Simulation summary

formula & space group & case & measured & method & calculated band gap [eV] \\
\hline
hexagonal barium gallium bismuth antimonide (Ba$_{6}$GaBiSb) & P$\bar{6}$ & - & - & rVV10 & 0.00 \\
orthorhombic intermetallic V$_{3}$W$_{3}$Cr$_{2}$ & Immm & - & - & HSE & 0.00 \\
intermetallic CaZn$_{2}$Al$_{2}$ & - & (100)-oriented slab, ca. 8 Å thick, outermost aluminum exchanged for germanium & - & HSE & 0.00 \\
monoclinic CdSbO$_{2}$Cl(0 1 0) surface & P2$_{1}$/m & 8.0 Å thick film & - & HISS+SOC & 3.95 \\
SrCu2As2 & - & (100) film, about 11 Å thick (on the ordered crystal's own axes) & - & HSE & 0.00 \\
Zn4SSeTe2 & I-42m & - & - & GGA-PBEsol & 0.93 \\
CsInBr2 & C2/c & (001) surface, 10.0 Å film & - & HSE & 2.98 \\
monoclinic AuAlSeS & Cm & - & - & r²SCAN & 1.75 \\
monoclinic CuSbS$_{2}$ (copper antimony disulfide) & C2/c & (1 1 0) surface plane, 14.7 Å thick film & bulk CuSbS2 (Pnma): band gap = 1.5 eV (approximate) & HSE & 0.80 \\
trigonal intermetallic ScPd$_{2}$In$_{2}$(0001) surface & P$\bar{3}$m1 & 5.5 Å thick film & - & HSE & 0.00 \\
monoclinic FeAsTe & P2$_{1}$/c & - & - & HSE & 1.65 \\
MgY2Au & P4/mmm & (110) surface, 12.9 Å film & - & HSE & 0.00 \\
trigonal lithium hexafluorozirconate(11$\bar{2}$0) surface & - & 10.0 Å thick film & - & HSE & 8.08 \\
delafossite ScAgO$_{2}$(11$\bar{2}$0) surface & - & 4.8 Å thick film & bulk ScAgO2 (R-3m): optical gap = 3.8 eV (powder, diffuse reflectance) & r²SCAN+D3(BJ) & 2.55 \\
orthorhombic Al$_{4}$ZrSiO$_{10}$ & Amm2 & - & - & r²SCAN & 5.09 \\
rhombohedral lithium calcium silver phosphide (Li$_{2}$CaAg$_{2}$P$_{2}$) & R$\bar{3}$m & (10$\bar{1}$1) surface plane, 7.3 Å thick film & - & r²SCAN+D4+SOC & 0.54 \\
tetragonal intermetallic CaAuBi$_{2}$(1 0 0) surface & P4/nmm & 11.7 Å thick film & - & DFT-LDA & 0.00 \\
trigonal HfZrCTe(11$\bar{2}$0) surface & P$\bar{3}$m1 & 7.0 Å thick film & - & r²SCAN & 0.00 \\
Zr5TaRu8Al2 & P2/m & - & - & HSE & 0.00 \\
Ti3Ru4Zn & R-3m & (11-20) surface, 10.7 Å film & - & HSE & 0.00 \\
rhombohedral intermetallic SrMgPdAg(11$\bar{2}$0) surface & R3m & 4.6 Å thick film & - & HISS+SOC & 0.00 \\
orthorhombic intermetallic LaPd$_{2}$Au(0 0 1) surface & Pmma & 13.7 Å thick film & - & GGA-PBEsol & 0.00 \\
intermetallic LaPt & - & (110)-oriented slab, film thickness ~13 Å & - & PBEsol+U & 0.00 \\
monoclinic cesium lithium iodide (Cs$_{2}$Li$_{3}$I$_{5}$) & C2/m & - & - & GGA-PBEsol & 3.84 \\